formula, symmetry, method, volume per atom [Å^3/atom], experimental value
ZrGe2, P6_222, SCAN, 17.9, ZrGe2 (Cmcm): volume 17.78 Å³/atom (diffraction)